First-principles data

Measurements on unstrained GaTe (C2/m) find a band gap of 1.65 eV (room-temperature photoluminescence peak). r2SCAN gives rock-salt GaTe [Fm-3m] (+1.5% biaxial strain in the (001) plane) a calculated band gap Eg of 0.00 eV.

M06-SX predicts that SnCdSeTe [#186] has a calculated band gap Eg of 0.93 eV.

r2SCAN gives Ti2Ni5Pd [C222] a calculated band gap Eg of 0.00 eV.

HSE06 predicts that Cs2NaLiSe2 [#115] has a calculated band gap Eg of 3.20 eV.

HSEsol predicts that Fe2P2O7 [C2/m] (remark: doubtful: the run may have ended in a false, metastable or unconverged electronic or spin state) has a calculated band gap Eg of 1.14 eV.

HISS gives In3AlP3Sb [#160] (+2.25% shear, axes [0001] and [11-20]) a calculated band gap Eg of 0.57 eV.

r2SCANh gives Cr2S3Se [P3m1] (at 6 GPa) a calculated band gap Eg of 0.47 eV.

HSE06 gives GaB3N3As [#160] (at the lattice parameters of AlB3N3As) a calculated band gap Eg of 0.00 eV.

LDA gives SnSi7 [P-4m2] (+1% biaxial strain in the (001) plane, other dimensions held) a calculated band gap Eg of 0.26 eV.

HSE06 predicts that Ru2PtAl3 [P2/m] has a calculated band gap Eg of 0.00 eV.

LDA gives Sr3Au2Mg2P4 [#164] a calculated band gap Eg of 0.00 eV.

HSE12 predicts that Fr2RbBiH2F4 [#139] has a calculated band gap Eg of 3.39 eV.